Formula; Space group; Case; Method; Remark; Computed bandgap energy [eV]; lab value
CuAlTe2; P3m1; -; AM05; -; 0.0; CuAlTe2 (chalcopyrite, I-42d): band gap = 2.06 eV (300 K)
Ti4Co7Ge6; Im-3m; at 4 GPa; DFT-PBE; -; 0.0; -
GeSi3; R3m; -; HSE06@PBE; -; 1.1; -
monoclinic ordered Ge0.2Si0.8C; Cm, monoclinic; [010] axis strained uniaxially by +1.5%; DFT-PBE; -; 1.4; -
trigonal ScCu2AlO4; P-3m1, trigonal; -; GW (G0W0@PBE); -; 3.1; -
trigonal ordered SbTe0.5Se0.5; P3m1, trigonal; (0001) in-plane biaxial strain of +2%; r2SCAN+D4; doubtful: so small a gap may close between the k-points; 0.0; -
rhombohedral AlGaO3; R32, rhombohedral; -; DFT-PBE; -; 4.1; AlGaO3 (alloy, R-3c): band gap = 6.45 eV (film, XPS energy-loss onset)
tetragonal ordered Ba0.5Ca0.5HfO3; P4/mmm, tetragonal; -; DFT-r2SCAN; -; 4.3; -
rhombohedral LaYAl2O6; R32, rhombohedral; (0001) plane strained biaxially by +2.4%, remaining dimensions unchanged; HSE06@PBE; -; 6.7; -
rhombohedral In2Ga2NAs3; R3m, rhombohedral; -; DFT-r2SCAN; -; 0.0; -
monoclinic GeCSi6; Cm, monoclinic; (100) in-plane biaxial strain of -3.6%; DFT-r2SCAN; -; 0.0; -
cubic AuI; F-43m, cubic; -; DFT (LDA); -; 0.0; -
monoclinic HfNbSn2S8; Cm, monoclinic; (100) in-plane biaxial strain of +1%; PBE+D3(BJ); -; 0.0; -
B1 PbSe; -; -; GW (G0W0@PBEsol); -; 0.7; band gap = 0.27 eV (halite)
rhombohedral PbSiPSb; R3m, rhombohedral; -; rev-vdW-DF2; -; 0.4; -
monoclinic ordered GeSe0.25S0.75; Pm, monoclinic; -; vdW-DF2; -; 0.6; -
cubic Y2O3; -; -; r2SCAN+rVV10; -; 4.5; band gap = 5.6 eV (approximate)
MgTiO3; C2/m; +4.5% biaxial strain in the (001) plane; DFT-HSE06; -; 4.6; unstrained MgTiO3 (geikielite, R-3): band gap = 3.7 eV
ScInSiGeO7; P1; -; r2SCAN0; -; 6.3; -
tetragonal Sr2TiMnO6; P4/mmm, tetragonal; +1.5% shear deformation between [110] and [001]; DFT (LDA); not the ground state; 0.0; -
tetragonal ordered Hf0.75Ti0.25O2; P-4m2, tetragonal; -; GW (G0W0@PBE); -; 3.9; -
WS2; P63/mmc; +1.6% biaxial strain in the (0001) plane, other dimensions held; PBEsol0; -; 2.1; unstrained WS2 (P63/mmc): band gap = 1.4 eV (indirect, bulk)
hexagonal Zr6CoAl2; P-62m, hexagonal; [11-20] axis strained uniaxially by +4.5%; DFT-PBE; -; 0.0; -
Ge2Sc2Te5; P-3m1; +2.4% biaxial strain in the (0001) plane; HSEsol; -; 1.1; -
Ga2PAs; Pmn21; +2% biaxial strain in the (001) plane; PBE+D3(BJ); -; 0.7; unstrained GaP0.5As0.5 (alloy, F-43m): band gap = 2.05 eV
monoclinic ordered Mg0.25Zn0.75O; Cm, monoclinic; (001) in-plane biaxial strain of +3%; PBE0@PBE; -; 3.5; Mg0.25Zn0.75O (alloy, wurtzite, P63mc): band gap = 3.8 eV (film, 300 K, optical absorption)
monoclinic In3Al2BP6; Cm, monoclinic; -; HSE06@PBE; -; 1.3; -
orthorhombic VOCl; Pmmn, orthorhombic; (001) in-plane biaxial strain of +0.75%; rVV10; -; 0.0; unstrained VOCl (Pmmn): band gap = 2.0 eV
orthorhombic NbW; Cmmm, orthorhombic; pressurized to 9 GPa; DFT-PBE; -; 0.0; -
zinc-blende ZnS; F-43m, cubic; (001) in-plane biaxial strain of +0.8%; GW (G0W0@PBE); -; 3.3; unstrained ZnS (β, F-43m): band gap = 3.6 eV (0 K)
trigonal ZrSnS4; P-3m1, trigonal; -; DFT-HSE06; -; 1.6; -
Hf2Ti2AlN3; P63/mmc; +2% biaxial strain in the (0001) plane; revTPSS; -; 0.0; -